Calculated properties

hybrid DFT (HSE06) gives SrCaP2 (P-62m) a computed minimum vertical gap between the valence and conduction bands of 1.83 eV.
hybrid DFT (HSE06) predicts that GaAlN2 (P3m1) has a computed minimum vertical gap between the valence and conduction bands of 4.24 eV, a mass per unit volume of 4.76 g/cm^3 and a decomposition energy ΔEd (compound minus competing phases) of 8 meV per atom.
hybrid DFT (HSE06) predicts that orthorhombic praseodymium scandate (remark: 4f levels left out) has a computed minimum vertical gap between the valence and conduction bands of 6.11 eV and a bandgap calculated with spin–orbit coupling (SOC) of 6.08 eV. As measured, it has a band gap of 4.74 eV.
DFT (r2SCAN) predicts that Ag2CuAsS4 (Pmn21) has a computed minimum vertical gap between the valence and conduction bands of 0.49 eV.
r2SCAN+U predicts that CsGdMo2O8 (Pccm) has a computed minimum vertical gap between the valence and conduction bands of 4.02 eV.
hybrid DFT (HSE06) predicts that K2SnAs2S6 (P-3) has a computed minimum vertical gap between the valence and conduction bands of 2.22 eV.
hybrid DFT (HSE06) gives Mg2Te3O8 (C2/c) a computed minimum vertical gap between the valence and conduction bands of 4.89 eV and a bandgap calculated with spin–orbit coupling (SOC) of 4.76 eV.
DFT (r2SCAN) gives Cs2CrF5 (P4/mmm) a computed minimum vertical gap between the valence and conduction bands of 2.63 eV.
hybrid DFT (HSE06) predicts that Te2O5 (P21) has a computed minimum vertical gap between the valence and conduction bands of 3.54 eV.
hybrid DFT (HSE06) gives Zn2Al2O5 (R3m) a computed minimum vertical gap between the valence and conduction bands of 3.98 eV.
HSE06+D3 gives BiAl2S4 (P4/nnc) a computed minimum vertical gap between the valence and conduction bands of 3.42 eV, a mass per unit volume of 4.10 g/cm^3 and a decomposition energy ΔEd (compound minus competing phases) of 24 meV per atom.
hybrid DFT (HSE06) gives KDyS2 (R-3m) (remark: 4f levels left out) a computed minimum vertical gap between the valence and conduction bands of 4.01 eV and a bandgap calculated with spin–orbit coupling (SOC) of 3.19 eV.
hybrid DFT (HSE06) gives Mg2GeS4 (Pnma) a computed minimum vertical gap between the valence and conduction bands of 3.60 eV and a bandgap calculated with spin–orbit coupling (SOC) of 3.47 eV.
hybrid DFT (HSE06) predicts that RbSbB2O6 (Pmn21) has a computed minimum vertical gap between the valence and conduction bands of 5.30 eV, a bandgap calculated with spin–orbit coupling (SOC) of 4.83 eV, a mass per unit volume of 4.01 g/cm^3 and a decomposition energy ΔEd (compound minus competing phases) of 27 meV per atom.
hybrid DFT (HSE06) predicts that Sr3BiN (Pm-3m) has a computed minimum vertical gap between the valence and conduction bands of 0.94 eV. In the lab, it shows a band gap of 0.89 eV (powder, diffuse reflectance).
hybrid DFT (HSE06) predicts that RbAs (P212121) has a computed minimum vertical gap between the valence and conduction bands of 1.25 eV.
hybrid DFT (HSE06) gives AgCuCdGeSe4 (I-4) a computed minimum vertical gap between the valence and conduction bands of 0.78 eV.
r2SCANh gives GaSb3O6 (Cc) a computed minimum vertical gap between the valence and conduction bands of 4.28 eV, a bandgap calculated with spin–orbit coupling (SOC) of 4.21 eV, a mass per unit volume of 5.34 g/cm^3 and a decomposition energy ΔEd (compound minus competing phases) of 114 meV per atom.
hybrid DFT (HSE06) predicts that Ag3Cu3P2S8 (P1) has a computed minimum vertical gap between the valence and conduction bands of 2.53 eV. When Ag1.5Cu1.5PS4 (alloy, Pmn21) is measured, the band gap is 2.37 eV (diffuse reflectance).
hybrid DFT (HSE06) predicts that AgIn2AsS2 (I-4m2) has a computed minimum vertical gap between the valence and conduction bands of 0.78 eV.
hybrid DFT (HSE06) gives Sr5Ti2N6 (C2/c) a computed minimum vertical gap between the valence and conduction bands of 2.67 eV and a bandgap calculated with spin–orbit coupling (SOC) of 2.66 eV.
hybrid DFT (HSE06) predicts that lithium calcium silicate (I-42m) has a computed minimum vertical gap between the valence and conduction bands of 7.73 eV.
hybrid DFT (HSE06) predicts that SiTeS (P-1) has a computed minimum vertical gap between the valence and conduction bands of 2.77 eV, a mass per unit volume of 2.79 g/cm^3 and a decomposition energy ΔEd (compound minus competing phases) of 22 meV per atom.
hybrid DFT (HSE06) predicts that Li3MoN3 (Cmc21) has a computed minimum vertical gap between the valence and conduction bands of 3.28 eV, a mass per unit volume of 3.30 g/cm^3 and a decomposition energy ΔEd (compound minus competing phases) of 69 meV per atom.